Calculated properties

Calculations on Co8InGeAl6 (Fmmm) with r2SCAN meta-GGA (remark: doubtful: it includes the strain energy of another functional's geometry) yield an energy of formation of -0.36 eV/atom.

As measured, InSb (F-43m) has a volume of 34.12 Å³/atom (diffraction). Calculations on InSb (Cmcm) with DFT (PBEsol) yield a volume of 27.0 Å³/atom.

With r2SCAN meta-GGA, we obtain for SnSi8C (R3m) (-2.4% axial strain in the [11-20] direction) a volume of 19.2 Å³/atom.

Calculations on TiNbNi2Cu2 (P-3m1) with DFT (PBEsol) yield a volume of 12.7 Å³/atom.

With r2SCAN meta-GGA, we obtain for Ga2Si2S5O (Cm) a volume of 18.2 Å³/atom.

Calculations on C12H16NiO2Se8 (P-1) with r2SCAN+D3(BJ) yield a mean electron mass of 1.71 m_e.

Calculations on Mg3La4Sn (R-3m) with DFT-LDA yield a density of states within about 0.2 eV of the Fermi level of 1.055 states/eV per atom.

Calculations on Lu3ScSb4 (Pm-3m) (+1.5% axial strain in the [111] direction) with DFT (PBEsol) (remark: doubtful) yield an energy relative to the unstrained cell of 0.015 meV/atom.

Calculations on LaInSe2 (R3m) with DFT (PBEsol) yield a calculated smallest direct gap of 1.520 eV.

With B1WC, we obtain for Pb3Cd2Sn3S8 (Cm) (remark: doubtful) a calculated smallest direct gap of 0.578 eV.

Calculations on FrMnP (P4/nmm) with SCAN0 yield a largest spin moment on one atom of 4.016 μB.

With HSE06 hybrid DFT, we obtain for Te2SeSO8 (Cm) (-2.4% axial strain in the [100] direction) a longest distance from O to its first shell of neighbours of 2.026 Å and a mean transverse strain of 0.143 %.

With DFT (PBEsol), we obtain for MgSc2TiO (P4/mmm) (at the lattice parameters of MgSc2ZrO) a density of states within about 0.2 eV of the Fermi level of 0.745 states/eV per atom.

Calculations on BaSc2Te4O12 (P-1) (-3.6% uniaxial strain along [100]) with LAK yield an onset of strong absorption (10 per μm) of 4.432 eV, a reflectance at 589 nm of 11.10 %, a refractive index at 589 nm of 1.999, an extinction coefficient at 589 nm of 0.000, a refractive index at 193 nm of 2.340 and an extinction coefficient at 193 nm of 1.122.

With DFT-LDA, we obtain for Li3AgLu4Te8 (P-3m1) a volume of 25.4 Å³/atom.

As measured, Nb2O5 (orthorhombic, Pbam) has a band gap of 3.5 eV. Calculations on R-Nb2O5 with DD-r2SCANH yield a calculated smallest direct gap of 5.314 eV.

With HSE06+D3, we obtain for GeBr4 (I-42m) (under 3 GPa) a lattice constant a of 5.296 Å, a lattice constant c of 10.34 Å, a density of 4.493 g/cm³, a mean distance to the nearest neighbour of 2.265 Å, a shortest distance from Br to its first shell of neighbours of 2.265 Å and a longest distance from Br to its first shell of neighbours of 2.265 Å.

With HSE06 hybrid DFT, we obtain for Rb2TeBr2Cl2I2 (C2/m) (-3% axial strain in the [010] direction) a calculated smallest direct gap of 2.803 eV, a hole mass (harmonic mean over directions) of 1.339 m_e, an energy relative to the unstrained cell of 1.024 meV/atom and a uniaxial stress, positive in tension of -0.253 GPa.

With PET-OMAD-S+D3(BJ) (machine-learned potential), we obtain for C10H10F6ClN2P (C2/m) (strained +1.5% in shear between [100] and [010]) an energy relative to the unstrained cell of -0.012 meV/atom and a shear stress of 0.005 GPa.

Calculations on Ag2CdSiS2Se2 (C2) (+1.6% uniaxial strain along [010], other dimensions held) with DFT (PBEsol) yield a hole mass (harmonic mean over directions) of 1.029 m_e, an energy relative to the unstrained cell of 1.190 meV/atom and a uniaxial stress, positive in tension of 1.157 GPa.

Calculations on Ga4As3Bi (P-43m) with WC yield a longitudinal speed of sound in a polycrystal of 4.158 km/s, a transverse speed of sound in a polycrystal of 2.358 km/s and an elastic Debye temperature of 265.6 K.

Calculations on V2Ni3Pd3 (Fmmm) with PBEsol+DMFT yield a largest lasting moment of a d shell in the paramagnet of 1.427 μB, a largest instantaneous moment of a d shell of 2.310 μB and a mass enhancement of the quasiparticles of 2.186.

With rVV10, we obtain for Ta2Pd (I4/mcm) (at the lattice parameters of Ta2Ni) a density of states within about 0.2 eV of the Fermi level of 0.947 states/eV per atom.

Calculations on Mg3TaS4 (Cmmm) with MACE-MPA-0 (machine-learned potential) yield an energy of formation of -1.02 eV/atom.

With HSE06+D3, we obtain for C2Cl16Si6 (P-1) (at 4.5 GPa) a volume of 20.6 Å³/atom.

Calculations on TiIr5 (F-43m) with PBEsol+DMFT yield a largest lasting moment of a d shell in the paramagnet of 0.062 μB, a largest instantaneous moment of a d shell of 1.591 μB and a mass enhancement of the quasiparticles of 1.015.

With BEEF-vdW, we obtain for CrCu5 (Cm) (remark: doubtful: it includes the strain energy of another functional's geometry) an energy of formation of 0.15 eV/atom.

With PET-OMat-S (machine-learned potential), we obtain for KInO2 (R-3m) a volume of 15.1 Å³/atom.

Calculations on Sc3GaAl4N8 (Cm) (+2% (010) biaxial strain) with HSE06 hybrid DFT yield a lattice constant a of 21.46 Å, a lattice constant b of 3.218 Å, a lattice constant c of 5.869 Å, a density of 3.615 g/cm³, a mean distance to the nearest neighbour of 1.948 Å and a shortest distance from Ga to its first shell of neighbours of 1.935 Å.

Calculations on Cd2CoPtN (P4/mmm) with HSE06 hybrid DFT yield a density of states within about 0.2 eV of the Fermi level of 0.241 states/eV per atom, a shear modulus (Hill average) of 35.27 GPa, a Young's modulus (Hill average) of 97.07 GPa, an elastic constant C11 of 169.9 GPa, an elastic constant C12 of 69.99 GPa and an elastic constant C13 of 89.04 GPa.

With HSE06 hybrid DFT, we obtain for Cs4RbCuSb2 (R-3m) a mean electron mass of 0.20 m_e.

Calculations on Hf6ZrTiAs2 (P4/mmm) with r2SCAN meta-GGA yield a density of states within about 0.2 eV of the Fermi level of 0.801 states/eV per atom.